Simulation summary

[DFT-PBE] BeZnO2 [P3m1]: atomic volume = 10 Å3/atom
[PET-OMat-S (machine-learned potential)] PtNiGeSi [Pmn21]: atomic volume = 15 Å3/atom
[PET-OMAD-S (machine-learned potential)] TaSiC2 [R3m], uniaxially strained by -2.4% along [1-100]: atomic volume = 12 Å3/atom
[PET-MAD-S 1.6 (machine-learned potential)] Ta2NbN3 [P-62m], -0.5% equibiaxial strain in (0001): atomic volume = 11 Å3/atom
[PET-OMat-S (machine-learned potential)] PtPdNi2Ge4 [Pm], +2% equibiaxial strain in (001): atomic volume = 16 Å3/atom
[PET-OMat-S (machine-learned potential)] ScI2 [Fm-3m]: atomic volume = 34 Å3/atom
[DFT-PBE] rhombohedral BiFeO3, -2% equibiaxial strain in (10-10) (remark: not the ground state): atomic volume = 12 Å3/atom [experimental value: unstrained BiFeO3 (R3c): volume 12.40 Å³/atom (10 K, diffraction)]
[DFT-PBE] MnCdGa4 [I4/mcm]: atomic volume = 18 Å3/atom
[EAM (force field)] Ti3Al5 [Pmmm], -1.5% biaxial strain in the (001) plane: atomic volume = 16 Å3/atom
[DFT-PBE] La2YLuO6 [P3m1], uniaxially strained by +0.5% along [0001]: atomic volume = 15 Å3/atom
[DFT-PBE] BeO [F-43m], -1.6% biaxial strain in the (111) plane: atomic volume = 7 Å3/atom [experimental value: unstrained BeO (P63mc): volume 6.90 Å³/atom (diffraction)]
[DFT-PBEsol] CaHfAg2Sn4 [P4/mmm]: atomic volume = 22 Å3/atom
[GFN1-xTB (tight binding)] Ge8Si7C [Cm], uniaxially strained by -0.8% along [001]: atomic volume = 21 Å3/atom
[DFT-PBE] ZrTi4V2N7 [R3m], -1% equibiaxial strain in (0001): atomic volume = 10 Å3/atom
[DFT-r2SCAN] SnSi5Ge6 [Pm], +0.8% uniaxial strain along [100]: atomic volume = 23 Å3/atom
[DFT-PBEsol] MgCd2Zn3O6 [Cm]: atomic volume = 13 Å3/atom
[DFT (LDA)] CoB [Pnma], uniaxially strained by -3.6% along [100]: atomic volume = 7 Å3/atom [experimental value: unstrained CoB (Pnma): volume 7.86 Å³/atom (diffraction)]
[MACE-MPA-0 (machine-learned potential)] Pb3ZrTi2O9 [P4mm], uniaxially strained by +2.4% along [001]: atomic volume = 15 Å3/atom
[DFT-PBEsol] rock-salt TaC: atomic volume = 11 Å3/atom [experimental value: volume 11.04 Å³/atom (diffraction)]
[PET-OMat-S (machine-learned potential)] TiWN2 [P3m1]: atomic volume = 12 Å3/atom
[DFT-PBE] NaAgO [F-43m]: atomic volume = 15 Å3/atom [experimental value: NaAgO (I-4m2): volume 17.37 Å³/atom (diffraction)]
[DFT-PBEsol] CdHgSSe [R3m], -2% equibiaxial strain in (0001): atomic volume = 26 Å3/atom
[DFT-PBE] cubic PbTiO3 [Pm-3m]: atomic volume = 13 Å3/atom [experimental value: PbTiO3 (P4mm): volume 12.63 Å³/atom (diffraction)]
[DFT-PBEsol] HfTi3Si4 [Pm], -0.5% biaxial strain in the (001) plane: atomic volume = 15 Å3/atom
[DFT-r2SCAN] InAlN2 [C2/m]: atomic volume = 11 Å3/atom
[DFT-PBEsol] Sn4CGe3 [Amm2]: atomic volume = 25 Å3/atom
[DFT-PBEsol] GeSi3 [R3m]: atomic volume = 21 Å3/atom
[SevenNet-l3i5 (machine-learned potential)] HfPtNi2Si4 [Pm] (remark: doubtful: it relaxed to a cell whose proportions differ from the given one's by over 8%): atomic volume = 14 Å3/atom
[GFN1-xTB (tight binding)] SiGe [Cm], +3.6% equibiaxial strain in (001): atomic volume = 24 Å3/atom
[DFT-r2SCAN] InGa2AlSb4 [P1]: atomic volume = 31 Å3/atom
[PBE+D3(BJ)] MoReS4 [P-6m2], at 1 GPa: atomic volume = 17 Å3/atom
[PET-OMat-S (machine-learned potential)] In3GaP4 [R3m], uniaxially strained by +1% along [0001]: atomic volume = 25 Å3/atom